| crystal | space group | system | theory | remark | theoretical smallest direct gap [eV] | experimental value |
|---|---|---|---|---|---|---|
| orthorhombic chlorogermane | No. 36 | - | r2SCAN+D3(BJ) | - | 5.316 | - |
| AgAsCO | P21/m | - | r2SCAN+D3(BJ) | - | 1.819 | - |
| YVO4 | I41/amd | +0.5% uniaxial strain along [001] | HSEsol | - | 4.359 | unstrained YVO4 (zircon, I41/amd): band gap 3.8 eV (single crystal, optical absorption and reflectance) |
| tetragonal Ag2CuSbS4 | No. 121 | - | r2SCAN | doubtful: the gap is so narrow that the bands may be crossed or inverted | 0.036 | - |
| orthorhombic Hf2PbSiO8 | No. 35 | - | HSE06 | - | 3.121 | - |
| LaBr2I | R-3m | - | TASK | - | 2.798 | - |
| rhombohedral Ba2LaNbO6 | No. 148 | +1.6% biaxial strain in the (0001) plane, other dimensions held | PBEsol | - | 3.221 | - |
| triclinic MgGaAlSeS2Te | No. 1 | +0.8% biaxial strain in the (001) plane | LDA | - | 1.992 | - |